Computed values

Ca3La8N9H2 [C2/m], (401) surface; r2SCAN+rVV10; γ_surf 0.9 J/m²
tetragonal Ba1 Ca1 Sb1 [I4/mmm, No. 139]; PBE; net magnetization 0.0 Bohr magnetons per atom
rhombohedral zirconium dichloride [R-3m, No. 166]; HSE06+D3; volume per atom 20 Å³ per atom; vs expt.: ZrCl2 (R3m): volume 21.33 Å³/atom (diffraction)
Tl2U2O7 [Imma], N on O's site; r2SCAN, against HSE06's band edges; donor ionization energy ΔE_D from the conduction band edge 2.02 eV; E_A − E_V of the dopant 1.37 eV; depth of the defect's deepest level from the nearer band edge 1.37 eV